Calculated properties

With N12, we obtain for rhombohedral As3 Ga5 P1 Sb1 in No. 160 (remark: without LO-TO splitting) a highest phonon wavenumber at q = 0 (without LO–TO splitting) of 356 cm^-1. Calculations on ilmenite-type lithium tantalate with DFT (PBEsol) (remark: without LO-TO splitting) yield a highest phonon wavenumber at q = 0 (without LO–TO splitting) of 777 cm^-1. Calculations on rhombohedral Cu1 Pt1 Sr1 Zn1 in No. 160 (uniaxial strain ∥ [1-100]: +0.8%) with DFT (PBEsol) (remark: without LO-TO splitting) yield a highest phonon wavenumber at q = 0 (without LO–TO splitting) of 228 cm^-1. Calculations on anti-CdI2-type tantalum hemicarbide with r2SCAN meta-GGA (remark: without LO-TO splitting) yield a highest phonon wavenumber at q = 0 (without LO–TO splitting) of 654 cm^-1. With r2SCAN meta-GGA, we obtain for orthorhombic Au5 Pd1 in No. 65 (remark: without LO-TO splitting) a highest phonon wavenumber at q = 0 (without LO–TO splitting) of 158 cm^-1. With rev-vdW-DF2, we obtain for tetragonal Ba4 Pb1 Te5 in No. 139 (remark: without LO-TO splitting) a highest phonon wavenumber at q = 0 (without LO–TO splitting) of 127 cm^-1. Calculations on Hg4CdSe2Te3 in Imm2 (-1% biaxial strain in the (010) plane) with Stillinger-Weber (force field) (remark: without LO-TO splitting) yield a highest phonon wavenumber at q = 0 (without LO–TO splitting) of 231 cm^-1. With HSE06 hybrid DFT, we obtain for rhombohedral H1 I1 N2 Sr4 in No. 166 (remark: without LO-TO splitting) a highest phonon wavenumber at q = 0 (without LO–TO splitting) of 750 cm^-1. Calculations on rhombohedral H1 Na1 S1 Zn1 in No. 166 with DFT (PBEsol) (remark: without LO-TO splitting) yield a highest phonon wavenumber at q = 0 (without LO–TO splitting) of 1630 cm^-1. Calculations on cubic Ag2 Mg1 Y1 in No. 225 with DFT (PBEsol) (remark: without LO-TO splitting) yield a highest phonon wavenumber at q = 0 (without LO–TO splitting) of 209 cm^-1. With DFT (PBEsol), we obtain for rhombohedral In1 Sc2 Te1 in No. 160 (remark: without LO-TO splitting) a highest phonon wavenumber at q = 0 (without LO–TO splitting) of 240 cm^-1. With PET-OMat-S (machine-learned potential), we obtain for Co3Rh in Pm-3m (remark: without LO-TO splitting) a highest phonon wavenumber at q = 0 (without LO–TO splitting) of 220 cm^-1. With DFT (PBEsol), we obtain for tetragonal Al2 Si1 Ti1 in No. 139 (remark: without LO-TO splitting) a highest phonon wavenumber at q = 0 (without LO–TO splitting) of 389 cm^-1. Calculations on hexagonal Li1 P1 Sr1 in No. 187 ((11-20) in-plane biaxial strain of +2.4%, no out-of-plane cell relaxation) with AM05 (remark: without LO-TO splitting) yield a highest phonon wavenumber at q = 0 (without LO–TO splitting) of 428 cm^-1. Calculations on tetragonal Al1 In1 S2 in No. 140 with AM05 (remark: without LO-TO splitting) yield a highest phonon wavenumber at q = 0 (without LO–TO splitting) of 514 cm^-1. With DFT (PBEsol), we obtain for monoclinic C3 Nb1 Ru1 W1 in No. 8 (remark: without LO-TO splitting) a highest phonon wavenumber at q = 0 (without LO–TO splitting) of 684 cm^-1. Calculations on rhombohedral Ni3 O6 Pt1 in No. 146 with HSE06 hybrid DFT (remark: without LO-TO splitting) yield a highest phonon wavenumber at q = 0 (without LO–TO splitting) of 688 cm^-1. With r2SCAN meta-GGA, we obtain for trigonal F6 In1 Na1 Sr1 in No. 149 (remark: doubtful: two programs disagree under PBEsol; without LO-TO splitting) a highest phonon wavenumber at q = 0 (without LO–TO splitting) of 498 cm^-1. With HSE06 hybrid DFT, we obtain for rhombohedral Fe5 Mn3 in No. 155 (remark: without LO-TO splitting) a highest phonon wavenumber at q = 0 (without LO–TO splitting) of 338 cm^-1. Calculations on Mg2V2O7 in P-1 with DFT (PBEsol) (remark: without LO-TO splitting) yield a highest phonon wavenumber at q = 0 (without LO–TO splitting) of 1022 cm^-1. Calculations on hexagonal chromium disilicide (uniaxial strain ∥ [0001]: -3.6%) with DFT (PBEsol) (remark: without LO-TO splitting) yield a highest phonon wavenumber at q = 0 (without LO–TO splitting) of 516 cm^-1. Measurements on CrSi2 (P6222) find a highest zone-centre phonon of 456 cm⁻¹ (the highest Raman-active mode, at 295 K, by Raman spectroscopy, on a single crystal). Calculations on tetragonal La1 Mn1 Si1 in No. 129 with SevenNet-0 (machine-learned potential) (remark: without LO-TO splitting) yield a highest phonon wavenumber at q = 0 (without LO–TO splitting) of 321 cm^-1. Calculations on trigonal Al2 O9 Sr3 Ti1 in No. 164 ((0001)-plane biaxial strain: -0.5%) with r2SCAN meta-GGA (remark: without LO-TO splitting) yield a highest phonon wavenumber at q = 0 (without LO–TO splitting) of 768 cm^-1. Calculations on rhombohedral Hg4 Se2 Te5 Zn3 in No. 160 ((11-20)-plane biaxial strain: +1.6%) with PET-OMAD-S (machine-learned potential) (remark: without LO-TO splitting) yield a highest phonon wavenumber at q = 0 (without LO–TO splitting) of 205 cm^-1.